DFT results

compound, space group, observed, method, result
corundum-type vanadium(III) oxide, -, "a = 4.952, c = 14.003 Å (corundum, single crystal, metallic phase)", r²SCAN+rVV10, lattice constant a 4.941 Å; unit cell dimension c 13.938 Å
Na2Ti2As2O, I4/mmm, "a = 4.081, c = 15.331 Å (anti-K2NiF4 type, 310 K, powder neutron diffraction)", r²SCAN+D3, lattice constant a 4.045 Å; unit cell dimension c 15.002 Å
Ba2Cu3O4Cl2, I4/mmm, "a = 5.519, c = 13.834 Å (single crystal, single-crystal X-ray diffraction)", MS2, lattice constant a 5.493 Å; unit cell dimension c 14.165 Å
zircon-type LuVO4, I41/amd, "a = 7.024, c = 6.229 Å (zircon-type, single crystal, 296 K, single-crystal X-ray diffraction)", optB88-vdW, lattice constant a 7.056 Å; unit cell dimension c 6.252 Å
Na3WO4Cl, P4/nmm, "a = 7.518, c = 5.36 Å (293 K, diffraction)", HSE06, lattice constant a 7.520 Å; unit cell dimension c 5.359 Å
calomel (mercury(I) chloride), -, "a = 4.485, c = 10.955 Å (303 K, X-ray powder diffraction)", r²SCANh, lattice constant a 4.536 Å; unit cell dimension c 11.021 Å
B11 ZrAg, P4/nmm, a = 3.47 Å (TiCu type (B11)), optB88-vdW, lattice constant a 3.489 Å; unit cell dimension c 6.606 Å
inverse spinel magnesium indium sulfide, Imma, -, HSEsol, lattice constant a 7.594 Å; b-axis lattice constant 7.498 Å; unit cell dimension c 10.622 Å
K4Nb2S11, Pca21, "a = 13.107, b = 7.471, c = 17.966 Å (293 K, diffraction, on the paper's own axes)", HSE06, lattice constant a 13.416 Å; b-axis lattice constant 7.534 Å; unit cell dimension c 18.313 Å
Ta (tantalum metal), Im-3m, "a = 3.303 Å (bcc, 85 K, powder X-ray diffraction)", BEEF-vdW, lattice constant a 3.323 Å
Rb3Sb2Br9, P-3m1, "a = 7.939, c = 9.718 Å (diffraction)", revPBE+D3, lattice constant a 7.827 Å; unit cell dimension c 9.685 Å
NaNO2 (sodium nitrite), Imm2, "a = 3.502, b = 5.379, c = 5.521 Å (30 K, diffraction, on the paper's own axes)", MS2, lattice constant a 3.527 Å; b-axis lattice constant 5.382 Å; unit cell dimension c 5.514 Å
TlAsSe2, P21/c, -, OFR2, lattice constant a 6.234 Å; b-axis lattice constant 23.624 Å; unit cell dimension c 12.401 Å; angle between the a and c axes 108.62 deg
trigonal cesium antimony chloride, P321, "a = 7.633, c = 9.345 Å (diffraction)", BLYP, lattice constant a 8.190 Å; unit cell dimension c 9.692 Å
paraelectric antimony sulfide iodide, -, "a = 8.533, b = 4.104, c = 10.142 Å (powder, 300 K, synchrotron XRD, on the paper's own axes)", LDA, lattice constant a 8.294 Å; b-axis lattice constant 4.014 Å; unit cell dimension c 9.937 Å
InAlP2, I-42d, -, BLYP, lattice constant a 5.813 Å; unit cell dimension c 11.554 Å
orthorhombic ruthenium sesquisilicide, -, "a = 10.991, b = 8.905, c = 5.495 Å (diffraction, on the paper's own axes)", r²SCAN+rVV10, lattice constant a 11.060 Å; b-axis lattice constant 8.935 Å; unit cell dimension c 5.526 Å
Ba3GeS5, Pnma, "a = 12.053, b = 9.55, c = 8.598 Å (296 K, diffraction, on the paper's own axes)", r²SCAN-L, lattice constant a 12.080 Å; b-axis lattice constant 9.572 Å; unit cell dimension c 8.639 Å
B11 TiAg, P4/nmm, a = 4.11 Å (tP4), r²SCANh, lattice constant a 2.897 Å; unit cell dimension c 8.144 Å
CsNbB2O6, Pmn21, "a = 7.527, b = 3.988, c = 9.717 Å (diffraction, on the paper's own axes)", vdW-DF-cx, lattice constant a 7.591 Å; b-axis lattice constant 3.972 Å; unit cell dimension c 9.728 Å
rutile-type osmium dioxide, -, "a = 4.51, c = 3.19 Å (tetragonal)", PBE+D3, lattice constant a 4.485 Å; unit cell dimension c 3.200 Å
RbBiGeS4, P21/c, -, r²SCAN+D3, lattice constant a 6.577 Å; b-axis lattice constant 6.790 Å; unit cell dimension c 17.807 Å; angle between the a and c axes 108.27 deg
pyrite-type PtSb2, Pa-3, a = 6.44 Å, HSEsol, lattice constant a 6.414 Å
GdRh2, Fd-3m, a = 7.525 Å (MgCu2 type), rVV10, lattice constant a 7.630 Å
AuCu3-type LuPt3, -, a = 4.027 Å (X-ray powder diffraction), rVV10, lattice constant a 4.127 Å
Heusler Pd2HfAl, Fm-3m, "a = 6.373 Å (polycrystal, powder X-ray diffraction)", BEEF-vdW, lattice constant a 6.450 Å
CsCu2I3, Cmcm, "a = 10.548, b = 13.172, c = 6.097 Å (diffraction, on the paper's own axes)", r2SCAN, lattice constant a 10.140 Å; b-axis lattice constant 13.411 Å; unit cell dimension c 6.307 Å
D023 ZrAl3, I4/mmm, "a = 4.006, c = 17.284 Å (diffraction)", rVV10, lattice constant a 4.019 Å; unit cell dimension c 17.338 Å
HoRh, Pm-3m, "a = 3.377 Å (CsCl type, 298 K)", PBEsol, lattice constant a 3.356 Å
bcc chromium metal, -, a = 2.884 Å (synthetic), r²SCANh, lattice constant a 3.023 Å
marokite (CaMn2O4), -, "a = 3.149, b = 9.98, c = 9.66 Å (280 K, diffraction, on the paper's own axes)", vdW-DF3-opt2, lattice constant a 3.165 Å; b-axis lattice constant 9.871 Å; unit cell dimension c 9.649 Å
Co2B (dicobalt boride), I4/mcm, "a = 5.016, c = 4.22 Å (CuAl2 type, X-ray powder diffraction)", r²SCAN+rVV10, lattice constant a 4.911 Å; unit cell dimension c 4.247 Å